First-principles data

Task: estimate the r²SCAN result for zirconium iron phosphide (ZrFeP) [Pnma].
Answer: logarithmic volume derivative of the magnetic moment 1.68 and hydrostatic bulk modulus 156 GPa

Q: What does r²SCAN give for MnCu7 [Fm-3m]?
A: The logarithmic volume derivative of the magnetic moment is 0.37 and the hydrostatic bulk modulus is 148 GPa.

Task: estimate the r²SCAN result for cobalt boride (Co<sub>2</sub>B) [I4/mcm].
Answer: logarithmic volume derivative of the magnetic moment 0.73 and hydrostatic bulk modulus 277 GPa

Task: estimate the r²SCAN result for the Ti-Nb-Zn compound Ti<sub>4</sub>NbZn<sub>3</sub> [Pmmm].
Answer: logarithmic volume derivative of the magnetic moment 2.05 and hydrostatic bulk modulus 120 GPa

Task: estimate the r²SCAN result for chromium aluminum carbide (Cr<sub>2</sub>AlC) [R-3m].
Answer: logarithmic volume derivative of the magnetic moment 1.46 and hydrostatic bulk modulus 136 GPa
Measurements on Cr2AlC (P63/mmc) find a bulk modulus of 165 GPa (powder, synchrotron X-ray diffraction in diamond-anvil cell).

Task: estimate the r²SCAN result for the Fe-Co compound Fe<sub>3</sub>Co<sub>2</sub> [P4/mmm].
Answer: logarithmic volume derivative of the magnetic moment 0.42 and hydrostatic bulk modulus 195 GPa

Task: estimate the r²SCAN result for the Ti-Pd-Pt-In compound Ti<sub>2</sub>PdPtIn<sub>2</sub> [P-6m2].
Answer: logarithmic volume derivative of the magnetic moment 3.47 and hydrostatic bulk modulus 136 GPa

Task: estimate the r²SCAN result for the Zr-Mn-Fe compound Zr<sub>2</sub>MnFe [P4/mmm].
Answer: logarithmic volume derivative of the magnetic moment 1.30 and hydrostatic bulk modulus 90.7 GPa